First-principles data

DD-r2SCANH with spin-orbit coupling run on KBiP₂O₇ (space group P1, No. 1) finished: computed band gap = 6.55 eV
r2SCAN meta-GGA run on BaTl (space group Pm-3m, No. 221) finished: largest atomic moment = 0.46 μB, magnetisation = 0.00 T, lead of parallel spins over the best other order = -37 meV per magnetic atom
DFT (PBE) run on Cs₃Mg₂Cl₇ (space group I4/mmm, No. 139) finished: net magnetic moment = 0.00 μB per atom
HSE06 hybrid DFT run on Li₂O (space group Pnma, No. 62) finished: computed band gap = 7.48 eV [measured: Li2O (Fm-3m): band gap 8.0 eV]
r2SCAN+U run on NaV₂O₃ (space group P1, No. 1) finished: net magnetic moment = 0.00 μB per atom
r2SCAN meta-GGA run on LiBeH₃ (space group C2/c, No. 15) finished: formation energy = -0.26 eV per atom
r2SCAN meta-GGA run on CeMgCoIn₄ (space group P4/mmm, No. 123) finished: largest atomic moment = 1.34 μB, magnetisation = 0.07 T, size of the spin polarisation at Fermi level = 18 %
HSE06 hybrid DFT run on LiReMn₂H₆ (space group Fm-3m, No. 225) finished: band gap by HSE06 = 3.04 eV
r2SCAN meta-GGA run on LiNiPd2 (space group Cmmm) finished: formation energy = -0.21 eV per atom
r2SCAN+rVV10 run on Na₄TiS₄ (space group P-42₁c, No. 114) finished: density = 2.21 g/cm³, energy above competing phases = -8 meV/atom, cohesive energy = 3.86 eV/atom
DFT (PBE) run on Li₅Cu₃O₆(O₂)₂ (space group C2/m, No. 12) finished: net magnetic moment = 0.11 μB per atom
r2SCAN+rVV10 run on Ca2PbO3 (space group P21/m) finished: density = 6.08 g/cm³, energy above competing phases = 62 meV/atom, cohesive energy = 5.23 eV/atom
DFT (PBEsol) run on HoHg₂ (space group P6/mmm, No. 191) finished: volume = 22.6 Å³ per atom [measured: volume 23.07 Å³/atom (diffraction)]
r2SCAN+rVV10 run on SiNF₇ (space group R3m, No. 160) finished: formation energy = -2.12 eV per atom
r2SCAN+rVV10 run on KNaCu₂O₄ (space group P2₁/m, No. 11) finished: density = 3.57 g/cm³, energy above competing phases = 32 meV/atom, cohesive energy = 3.87 eV/atom
r2SCAN+rVV10 run on ZrRuCl8 (space group P-1) finished: largest atomic moment = 1.11 μB, magnetisation = 0.00 T, lead of parallel spins over the best other order = -1 meV per magnetic atom
DFT (PBE) run on SrHo₅IO₁₂ (space group P1, No. 1) finished: formation energy = -2.79 eV per atom
optB86b-vdW run on Y₄PdBr₅ (space group C2/m, No. 12) finished: volume = 29.1 Å³ per atom
DFT (PBE) run on ScCrCo6C (space group F-43m) finished: largest atomic moment = 2.28 μB, magnetisation = 0.11 T, size of the spin polarisation at Fermi level = 92 %
r2SCAN+U run on Li₅V₃O₈ (space group C2/m, No. 12) finished: largest atomic moment = 1.32 μB, magnetisation = 0.00 T, lead of parallel spins over the best other order = -16 meV per magnetic atom
r2SCAN meta-GGA run on Ni₂AlSi₃ (space group R3m, No. 160) finished: volume = 13.2 Å³ per atom
r2SCAN meta-GGA run on K₂LiBO₃ (space group C2/m, No. 12) finished: net magnetic moment = 0.00 μB per atom
r2SCAN+rVV10 run on LiYbAs (space group P-62m, No. 189) finished: volume = 19.8 Å³ per atom
r2SCAN meta-GGA run on In₂Se₃ (space group R3m, No. 160) finished: electronic permittivity by r2SCAN = 7.85 [measured: In2Se3 (phase not stated): electronic permittivity 9.53]
r2SCAN meta-GGA run on TaCoGe (space group F-43m) finished: volume = 15.1 Å³ per atom
r2SCAN meta-GGA run on LiPt₆B (space group R-3, No. 148) finished: density = 17.33 g/cm³, energy above competing phases = 94 meV/atom, cohesive energy = 5.50 eV/atom, states at Fermi level = 0.72 per eV per atom
r2SCAN+U run on MnScCl₆ (space group C2, No. 5) finished: density = 2.46 g/cm³, energy above competing phases = 15 meV/atom
r2SCAN+rVV10 run on NaNi₂AlO₆ (space group P-31m, No. 162) finished: volume = 11.3 Å³ per atom
r2SCAN+U run on PbCoF₈ (space group Cmmm, No. 65) finished: net magnetic moment = 0.00 μB per atom
r2SCAN meta-GGA run on Al2CrTe4 (space group I4/m) finished: volume = 32.0 Å³ per atom
HSE06 hybrid DFT run on Eu₂AlSiO₆ (space group P4/mmm, No. 123) finished: computed band gap = 0.00 eV
r2SCAN+U run on NaTiCl₅ (space group P1, No. 1), non-spin-polarized finished: density = 1.91 g/cm³